Computed values

compound, space group, functional, E_f [eV per atom], expt.
orthorhombic PbLaLiSi, Cmcm, r2SCAN, -0.61, -
tetragonal BiLiTe2, P4mm, r²SCAN+D4, -0.54, -
triclinic Hg8Sb3O4F15, P-1, r2SCAN, -1.69, -
RbCaCl3, R-3c, r2SCAN, -2.58, -
rhombohedral CuAc2, R-3m, r2SCAN, -0.07, -
monoclinic WSb2O6, P21/c, r²SCAN+rVV10, -1.86, -
hexagonal barium digermanide, P6/mmm, r2SCAN, -0.54, -
HgCd, P6/mmm, r2SCAN, 0.03, HgCd (phase not stated): formation enthalpy -1.96 kcal/mol
monoclinic Sr2BH4I3, Pm, LDA, -1.01, -
LiAgI2, I41/amd, r²SCAN+rVV10, -0.80, -
tetragonal Ca2Rb2SbAs, P4mm, r²SCAN+rVV10, -1.01, -
RbNaTiO3, C2/c, r²SCAN+rVV10, -2.71, -
β-antimony tetroxide, C2/c, HSE06+D3, -1.42, "Sb2O4 (phase not stated): formation enthalpy -907.5 kJ/mol, or -1.568 eV/atom (298 K)"
triclinic Hg2P2Se6, P-1, rev-vdW-DF2, -0.09, -
Ni2PtCuN, P4/mmm, r2SCAN, 0.00, -
HfO(ClO2)2, C222, r2SCAN, -1.11, -
tetragonal Bi2CdBa, I4/mmm, r²SCAN+rVV10, -0.67, -
YHgPb, P-62m, r2SCAN, -0.40, -
monoclinic NbRbSeS2, Cc, r²SCAN+rVV10, -1.23, -
triclinic Ni11P4, P1, r2SCAN, -0.40, -
Li2UO4, R-3m, r²SCAN+U, -2.72, "Li2UO4 (Pnma): formation enthalpy -1970 kJ/mol (298.15 K, solution calorimetry)"
tetragonal AcSeI, P4/nmm, vdW-DF-cx, -1.83, -
orthorhombic strontium peroxide, Immm, r²SCAN+rVV10, -2.14, SrO2 (I4/mmm): formation enthalpy -153.6 kcal/mol (298 K)
tetragonal MoBa3O3N2, I4cm, r²SCAN+rVV10, -2.18, -
damiaoite (In2Pt), -, r²SCAN+rVV10, -0.59, -
Ag2ZnSiO4, Pc, r2SCAN, -1.60, -
rhombohedral K2CaS2O8, R-3m, r2SCAN, -2.20, -
tetragonal InCdPt, P42/mmc, r2SCAN, -0.46, -
Rb2TeBr4, P4/mmm, r²SCAN+rVV10, -1.28, -
NiAs-type iron mononitride, -, r2SCAN, 0.02, -
α-zirconium nitride chloride, Pmmn, vdW-DF-cx, -1.96, -
Ni3In2Pb, P6/mmm, r²SCAN+rVV10, -0.13, -